We ran PBEsol on Pd3CoB4 (space group Pm) (on the lattice of Fe3CoB4) and found that its average nearest-neighbor distance is 1.904 Å and its ⟨dNN⟩ (Pd site, 7-fold coordination) is 2.145 Å.
We ran HSE06@PBE on Ge1 O4 Si1 (space group Cmmm) (+1% axial strain in the [001] direction) and found that its computed bandgap is 4.79 eV.
In the lab, Hf1 Te5 (Cmcm) shows a band gap of 0.01 eV (single crystal, 4.2 K, magneto-infrared Landau level spectroscopy). When Hf1 Te5 (space group Cmcm) is calculated with r2SCAN+rVV10 (remark: doubtful: so small a gap may close between the k-points), the computed bandgap is 0.02 eV.
When Fe3 In2 (space group R-3m) is calculated with r²SCAN (remark: doubtful: it includes the strain energy of another functional's geometry), the formation energy per atom is 0.14 eV per atom.
When TaNbGa6 (space group P4/mmm) is calculated with PET-OMat-S (machine-learned potential), the modulus of rigidity (Hill average) is 77.71 GPa, the VRH Young's modulus is 193.2 GPa, the elastic stiffness coefficient c11 is 218.2 GPa, the elastic stiffness coefficient c12 is 112.8 GPa, the elastic stiffness coefficient c13 is 55.64 GPa and the elastic stiffness coefficient c33 is 246.5 GPa.
We ran LDA on Al1 C1 Na3 Se1 (space group Ima2) and found that its computed bandgap is 0.48 eV.
When Cd3 Se1 Te2 (space group P-3m1) is calculated with r²SCAN, the mean density of states in a window of roughly ±0.2 eV centred on EF is 0.237 states/eV per atom.
When K2InBiI6 (space group Fm-3m) (at 4.5 GPa) is calculated with AM05, the mean atomic volume is 40.3 Å³ per atom.
When Ba2TiSnO6 (space group Amm2) (+0.8% uniaxial strain along [100]) is calculated with optB88-vdW, the strain-induced change in total energy is 0.534 meV atom⁻¹ and the stress along the uniaxial loading direction (positive for tension) is 1.492 GPa.
When EuPd2Sn2 (space group P4/nmm) (+1.5% biaxial strain in the (100) plane) is calculated with PBEsol, the mean atomic volume is 22.2 Å³ per atom.
We ran GFN1-xTB (tight binding) on Ga2AlP2As (space group P3m1) (-1% uniaxial strain along [1-100]) and found that its strain-induced change in total energy is 0.590 meV atom⁻¹ and its stress along the uniaxial loading direction (positive for tension) is -0.891 GPa.
When Co1 Fe1 (space group Cmmm) is calculated with PBEsol, the formation energy per atom is 0.00 eV per atom.
When Ge1 Hf3 O8 (space group C2) ([001]–[010] shear strain: +3.38%) is calculated with PBEsol, the strain-induced change in total energy is 1.895 meV atom⁻¹ and the τ is 0.670 GPa.
We ran HSE06@PBE on Cs2 F4 I2 Pd1 (space group C2/m) (+1% axial strain in the [010] direction) and found that its computed bandgap is 1.30 eV.
When Nb2Se5 (space group I4/mmm) (at 2 GPa) is calculated with revTPSS, the mean density of states in a window of roughly ±0.2 eV centred on EF is 0.486 states/eV per atom.
In experiments on Cr1 La1 O3 (Pnma), the volume is 11.71 Å³/atom (298 K, diffraction). When Cr1 La1 O3 (space group P6_3/mmc) is calculated with SevenNet-0 (machine-learned potential), the mean atomic volume is 14.6 Å³ per atom.